H-phase Ti2AlC: theory against experiment

Lattice constant a
- experiment: 3.058 Å (polycrystal)
- calculated, DFT (PBE): 3.066 Å
- calculated, r2SCAN+rVV10: 3.05 Å
- calculated, HSE06 hybrid DFT: 3.044 Å
- calculated, revPBE+D3: 3.01 Å
- calculated, OFR2: 3.048 Å
- calculated, MS2: 3.054 Å
- calculated, r2SCAN meta-GGA: 3.055 Å
- calculated, DFT (PBEsol): 3.038 Å
- calculated, PBE+D3: 3.03 Å
- calculated, rev-vdW-DF2: 3.056 Å
- calculated, AM05: 3.032 Å
- calculated, DFT-LDA: 3.015 Å
- calculated, PBE0: 3.042 Å
- calculated, optB88-vdW: 3.068 Å

Shear modulus
- experiment: 118.8 GPa (polycrystal, 298 K, resonant ultrasound spectroscopy)
- experiment: 116 GPa (ceramic)
- experiment: 118 GPa (polycrystal, ultrasonic speeds of sound)
- experiment: 119 GPa (polycrystal, resonant ultrasound spectroscopy)
- calculated, r2SCAN+D3: 128 GPa
- calculated, OFR2: 122 GPa
- calculated, vdW-DF3-opt2: 117 GPa
- calculated, rev-vdW-DF2: 116 GPa
- calculated, revTPSS: 122 GPa
- calculated, PBE0: 124 GPa
- calculated, DFT-LDA: 124 GPa
- calculated, DFT (PBE): 114 GPa
- calculated, AM05: 121 GPa
- calculated, DFT (PBEsol): 120 GPa
- calculated, LAK: 126 GPa
- calculated, HSE06 hybrid DFT: 130 GPa
- calculated, vdW-DF2: 102 GPa
- calculated, r2SCAN meta-GGA: 123.4 GPa

Resistivity at 300 K
- experiment: 22.6 μΩ cm (298 K, electrical conductivity)
- experiment: 39 μΩ cm (300 K)
- calculated, DFT (PBEsol): 11.24 μΩ cm
- calculated, phonons alone in r2SCAN, at 300 K: 11.14 μΩ cm
- calculated, r2SCAN meta-GGA: 11.15 μΩ cm